DFT results

compound  symmetry  functional  max. dissolved or volatilized atom fraction (O and H not counted, pH 0, E = −0.2 to 0.2 V) [%]  V(O-containing solid products)/V(parent) at maximum ΔG_pbx over −0.2 to 0.2 V, pH 0  highest energy above the Pourbaix hull at pH 0 for potentials from −0.2 to 0.2 V [eV atom⁻¹]
tetragonal iron(II) selenide  P4/nmm  a Pourbaix diagram (r2SCAN, with tabulated energies of ions and oxides)  100  0.00  0.47